DFT results

[r2SCAN+U, with HSE06's ε∞] K2Cu3Ge5O14 (space group #2): static dielectric constant = 8
[r²SCAN] RbAlF4 (space group #59): density = 3.82 g/cm³, energy above competing phases = -20 meV/atom, cohesive energy = 4.96 eV/atom
[r2SCAN+rVV10] wurtzite InP: lattice thermal conductivity along a at 300 K by the Boltzmann equation in r2SCAN = 58.58 W/(m K), lattice thermal conductivity along b at 300 K by the Boltzmann equation in r2SCAN = 58.58 W/(m K), lattice thermal conductivity along c at 300 K by the Boltzmann equation in r2SCAN = 60.48 W/(m K), free path beyond which half of the heat is carried at 300 K by the Boltzmann equation in r2SCAN = 573.0 nm, mean lattice thermal conductivity with one isotope of each element at 300 K by the Boltzmann equation in r2SCAN = 59.60 W/(m K), share of the heat-carrying phonons' scattering that is by four-phonon collisions at 300 K by the Boltzmann equation in r2SCAN = 32.2 % [measured: InP (F-43m): thermal conductivity = 67 W/(m K) (298 K); InP (zincblende, F-43m): thermal conductivity = 70 W/(m K) (298 K)]
[r²SCAN] Nb3N2 (space group #167): free path beyond which half of the heat is carried at 300 K by the Boltzmann equation in r2SCAN = 110.1 nm, share of the heat-carrying phonons' scattering that is by four-phonon collisions at 300 K by the Boltzmann equation in r2SCAN = 11.1 %, rise in the lattice thermal conductivity in r2SCAN at 300 K with one isotope of each element = 0.08 %
[Boltzmann equation in the hybrid HSE06] Er4Si3 (space group #220): mean width of the phonons, as a share of their frequency, in HSE06 at 300 K = 1.1 %
[GGA-PBEsol] CsCuO2 (space group #63), temperature: 300: lattice thermal conductivity in its best direction at 300 K by the Boltzmann equation in PBEsol = 9.08 W/(m K), mean lattice thermal conductivity with one isotope of each element at 300 K by the Boltzmann equation in PBEsol = 3.76 W/(m K), share of the heat-carrying phonons' scattering that is by four-phonon collisions at 300 K by the Boltzmann equation in PBEsol = 21.5 %, free path beyond which half of the heat is carried at 300 K by the Boltzmann equation in PBEsol = 6.3 nm, lattice thermal conductivity along a at 300 K by the Boltzmann equation in PBEsol = 0.95 W/(m K), lattice thermal conductivity along b at 300 K by the Boltzmann equation in PBEsol = 1.07 W/(m K)
[HSE] Mg2CdZnO4 (space group #121), temperature: 300: lattice thermal conductivity along c at 300 K by the Boltzmann equation in HSE06 = 16.68 W/(m K)
[r2SCAN with independent particles and HSE06's gap] MgAl2O4 spinel (space group #227), gap: HSE06, wavelength: 589, thickness: 500: spread of the onset of absorption between polarisations = 0.00 eV, absorption coefficient at 589 nm = 0.00 per μm, limiting solar efficiency of a film 500 nm thick = 0.0 %, electronic permittivity by independent particles = 2.77, Abbe number = 82.2 [measured: electronic permittivity = 3 (from n squared)]
[anisotropic Eliashberg theory in r2SCAN] Pr3Pt8Ga3 (space group #71): superconducting temperature by anisotropic Eliashberg theory in r2SCAN = 2.8 K
[r²SCAN] Sc4In2O9 (space group P-3c1): density = 5.08 g/cm³, energy above competing phases = 45 meV/atom, cohesive energy = 6.24 eV/atom
[HSE] La4Ti3O12 (space group #148): computed band gap = 4.6 eV [measured: band gap = 3.9 eV (powder, diffuse reflectance)]
[r²SCAN] Heusler Cu2TiIn (space group Fm-3m): volume = 15 Å³/atom [measured: volume = 15.05 Å³/atom (diffraction)]
[r²SCAN] Ni3InH (space group #221): density = 9.35 g/cm³, energy above competing phases = -38 meV/atom, cohesive energy = 3.88 eV/atom, states at Fermi level = 0.19 per eV per atom
[r2SCAN+U] GaMoF6 (space group R-3), (10-14) surface: surface energy = 1.0 J/m2
[r2SCAN, from the optical spectrum] D0a NbNi3: plasma energy of the free electrons = 3.50 eV
[phonons alone in PBEsol, with the spins held in order, at 300 K] L12 Fe3Ge: phonon-limited mean free path of electrons at 300 K = 12.9 nm, phonon-limited resistivity at 300 K = 23.71 μΩ cm
[HSE] MgSn2O5 (space group #9): computed band gap = 3.7 eV
[r2SCAN+U] Mg5O2(AsO4)2 (space group #2), spin-restricted: volume = 12 Å³/atom
[GGA-PBEsol] Sc2CoCuSn2 (space group #156): volume = 18 Å³/atom
[r²SCAN] CaDyScSe4 (space group #10) (remark: 4f moments left out): magnetic moment = 0.0 μB/atom
[r2SCAN+rVV10] GdBiTe3 (space group R3m): free path beyond which half of the heat is carried at 300 K by the Boltzmann equation in r2SCAN = 38.0 nm, share of the heat-carrying phonons' scattering that is by four-phonon collisions at 300 K by the Boltzmann equation in r2SCAN = 6.5 %
[r2SCAN+rVV10] Ca(SH)I (space group #186): shear modulus = 9 GPa, Young's modulus = 23 GPa
[r2SCAN+rVV10] PdAgTl (space group #194): bulk modulus = 113 GPa
[a learned potential] Cs3BAsP (space group #9), pair: As P: cost of the cheapest exchange of two atoms by a learned potential, in cells that it relaxed and DFT didn't = 0.00 eV, height of the lowest other order in the smallest cells, or in any if it lies clearly below the crystal, by a learned potential, in cells that it relaxed and DFT didn't = 0.0 meV per atom